Task: estimate the DFT-r2SCAN result for Zr3GeO8 (I-42m) (remark: without LO-TO splitting).
Answer: top optical phonon 763 cm⁻¹

Q: What does DFT-r2SCAN give for monoclinic dysprosium tantalate (No. 15) (remark: without LO-TO splitting)?
A: The top optical phonon is 817 cm⁻¹.

Task: estimate the DFT-HSE06 result for triclinic Sr2ZrSnSi2O10 (No. 2) (remark: without LO-TO splitting).
Answer: top optical phonon 960 cm⁻¹

Experiment gives LaTaO4 (P21/c) a highest zone-centre phonon of 832 cm⁻¹ (polycrystal, 97.5% dense, infrared reflectivity fit).
Task: estimate the DFT-r2SCAN result for orthorhombic lanthanum tantalate (remark: without LO-TO splitting).
Answer: top optical phonon 828 cm⁻¹

Task: estimate the DFT-HSE06 result for orthorhombic thulium hafnate (No. 40) (remark: without LO-TO splitting).
Answer: top optical phonon 833 cm⁻¹

Task: estimate the DFT-r2SCAN result for orthorhombic Y2ZnGa2O7 (No. 58) (remark: without LO-TO splitting).
Answer: top optical phonon 724 cm⁻¹

Task: estimate the r2SCAN+U result for rhombohedral MgNiScTaO6 (No. 146) (remark: without LO-TO splitting).
Answer: top optical phonon 786 cm⁻¹

Task: estimate the DFT-r2SCAN result for monoclinic Sr5LaAlHf3Ge2O18 (No. 11) (remark: without LO-TO splitting).
Answer: top optical phonon 833 cm⁻¹